- Fe2Co5Cu3 intermetallic in P3m1, no. 156: SevenNet-0 (machine-learned potential) incompressibility 116 GPa
- Au2BiInO4 (gold bismuth indium oxide) in P-3m1, no. 164: MACE-MPA-0 (machine-learned potential) incompressibility 92 GPa
- wurtzite GaN in P63mc: GGA-PBEsol incompressibility 189 GPa [lab value: bulk modulus 188 GPa (hexagonal)]
- SnSi5C6 in C2, no. 5: SevenNet-0 (machine-learned potential) incompressibility 202 GPa
- GeSc2Se2Te2 in P1, no. 1: PET-OMAD-S (machine-learned potential) incompressibility 48 GPa
- SnSi5 in P3m1: PET-OMat-S (machine-learned potential) incompressibility 74 GPa
- RbLaHf2S6 in P4/mmm: SevenNet-l3i5 (machine-learned potential) incompressibility 79 GPa
- ceria in P42/mnm, no. 136: GGA-PBE incompressibility 131 GPa [lab value: CeO2 (cubic fluorite, Fm-3m): bulk modulus 195 GPa (single crystal, high-pressure single-crystal XRD)]
- cubic CsSnI3 in Pm-3m: GGA-PBEsol incompressibility 18 GPa
- zinc blende boron arsenide: r²SCAN incompressibility 143 GPa [lab value: bulk modulus 148 GPa (cubic)]
- lonsdaleite-type tin: DFT-LDA incompressibility 46 GPa [lab value: Sn (β, I41/amd): bulk modulus 58.2 GPa (293 K)]
- ordered YSc1.5Ga0.5N3 in C2/m, no. 12: GGA-PBE incompressibility 177 GPa
- Li2MoO4 in Fd-3m: PET-OMAD-S (machine-learned potential) incompressibility 80 GPa
- Fe3Sn intermetallic in Fm-3m, no. 225: MACE-MPA-0 (machine-learned potential) incompressibility 161 GPa
- zinc blende Si0.5Ge0.5: GGA-PBE incompressibility 73 GPa
- In4Te5O in Cm, no. 8: SevenNet-l3i5+D3(BJ) (machine-learned potential) incompressibility 18 GPa